Computed values

Measurements on La2PdO4 (I4/mmm) at ambient pressure find a volume of 14.82 Å³/atom (diffraction). DFT (PBE) gives T′-La2PdO4 (I4/mmm) (at 4 GPa) an average volume per atom of 14.6 A^3/atom. Measurements on Li2SiO3 (Cmc21) find a volume of 9.83 Å³/atom (298 K, diffraction). rigid-ion Morse (force field) gives orthorhombic Li2SiO3 (dilithium metasilicate) (Cmc21) an average volume per atom of 10.0 A^3/atom. PW91+U predicts that HgCdSeTe (P3m1) has an average volume per atom of 33.4 A^3/atom. DFT-LDA gives rhombohedral ZnAl2P2I2 (R3m) an average volume per atom of 25.5 A^3/atom. DFT (PBEsol) gives orthorhombic CoVAs2 (Pmn21) an average volume per atom of 14.1 A^3/atom. PBE+D3(BJ) gives hexagonal TaNbW2S4Se4 (P-6m2) (+0.8% biaxial strain parallel to (0001)) an average volume per atom of 19.5 A^3/atom. DFT (PBEsol) predicts that orthorhombic InGaAsSb (Pmm2) has an average volume per atom of 28.4 A^3/atom. DFT (PBE) gives Na2GaAlO4 (P2/m) (at 7.5 GPa) an average volume per atom of 9.7 A^3/atom. DFT (PBEsol) predicts that trigonal Si2CGe (P3m1) (at 4 GPa) has an average volume per atom of 14.4 A^3/atom. As measured, MnGa2Se4 (I-4) has a volume of 24.76 Å³/atom (diffraction). DFT (PBE) predicts that tetragonal MnGa2Se4 (manganese selenogallate) (I-42m) has an average volume per atom of 25.5 A^3/atom. Experiment gives unstrained Li2CdSiO4 (Pnma) a volume of 11.11 Å³/atom (diffraction). PET-OMAD-S (machine-learned potential) predicts that monoclinic Li2CdSiO4 (C2/m) (-1.2% biaxial strain parallel to (001)) has an average volume per atom of 9.4 A^3/atom. DFT-LDA gives monoclinic ordered Ge0.5Si0.5O2 (C2) (at 6 GPa) an average volume per atom of 12.2 A^3/atom. When TiFe2Sn (Fm-3m) is measured, the volume is 14.01 Å³/atom (diffraction). rSCAN predicts that L21 TiFe2Sn has an average volume per atom of 13.4 A^3/atom. rigid-ion Morse (force field) gives orthorhombic ordered Zr0.5Ti0.5O2 (Cmmm) (+0.8% biaxial strain parallel to (100)) an average volume per atom of 11.7 A^3/atom. r2SCAN meta-GGA gives rhombohedral ordered Sn0.2Ge0.1Si0.7 (R3m) an average volume per atom of 23.0 A^3/atom. DFT (PBE) gives monoclinic ordered NiSi0.25Ge0.75 (Pm) (-2% biaxial strain parallel to (001)) an average volume per atom of 13.1 A^3/atom. DFT (PBE) predicts that YInN2 (P4/mmm) (+1% uniaxial strain along [110]) has an average volume per atom of 14.0 A^3/atom. SevenNet-0 (machine-learned potential) predicts that SiGa (F-43m) has an average volume per atom of 22.4 A^3/atom. PBE+D3(BJ) gives monoclinic Ga2Al2P3As (Pm) (+1.2% biaxial strain parallel to (100)) an average volume per atom of 21.5 A^3/atom. DFT (PBE) predicts that tetragonal SnSi2Ge3 (I-4m2) has an average volume per atom of 24.3 A^3/atom. PET-OMat-S (machine-learned potential) predicts that orthorhombic W4Mo3 (Fmmm) has an average volume per atom of 16.0 A^3/atom. DFT (PBE) gives orthorhombic Ag11CuSn4 (Amm2) (+2.4% biaxial strain parallel to (001)) an average volume per atom of 19.4 A^3/atom. Experimentally, Ga (Cmce) has a volume of 19.47 Å³/atom (diffraction). PBE+D3 gives orthorhombic Ga (elemental gallium) (Cmce) an average volume per atom of 20.0 A^3/atom. PET-OMat-S (machine-learned potential) predicts that cubic MoCoSi (F-43m) (-3% biaxial strain parallel to (001)) has an average volume per atom of 13.8 A^3/atom. MACE-MPA-0 (machine-learned potential) gives tetragonal Sr2TiSnO6 (P4mm) (+0.75% biaxial strain parallel to (001)) an average volume per atom of 13.3 A^3/atom. MACE-MPA-0 (machine-learned potential) predicts that tetragonal ordered Cd0.2Zn0.8S (I-4m2) has an average volume per atom of 21.3 A^3/atom. SCAN gives TiMoSi2 (Pmm2) an average volume per atom of 14.4 A^3/atom. DFT (PBE) gives TiWNi2Si4 (P2/m) an average volume per atom of 13.4 A^3/atom. Experimentally, Sr3Sn2O7 (Cmcm) has a volume of 14.12 Å³/atom (diffraction). rigid-ion Morse (force field) predicts that orthorhombic Sr3Sn2O7 (Cmcm) has an average volume per atom of 14.4 A^3/atom. PET-OMAD-S (machine-learned potential) predicts that monoclinic Sn3GeSi2N8 (C2) (+1.6% strain applied along the [010] axis) has an average volume per atom of 12.5 A^3/atom. Experimentally, KLi6BiO6 (R-3m) has a volume of 10.65 Å³/atom (293 K, diffraction). PBE+D4 predicts that rhombohedral KLi6BiO6 (R-3m) has an average volume per atom of 11.0 A^3/atom. Experiment gives unstrained Na2O (Fm-3m) a volume of 14.25 Å³/atom (diffraction). DFT-LDA gives Na2O (Fm-3m) (-2.4% uniaxial strain along [111]) an average volume per atom of 13.0 A^3/atom.